Simulation summary

compound  symmetry  lab value  theory  average volume per atom [Å³ per atom]
Li5AlO4  Pmmn  volume = 9.35 Å³/atom (diffraction)  DFT-PBE  10
RbFeCr2O8  C2/m  -  DFT-r2SCAN  16
K2Ti(TeO3)3  P6_3/m  -  DFT-r2SCAN  20
AgTe3I  Pmna  volume = 33.55 Å³/atom (diffraction)  r²SCAN+rVV10  34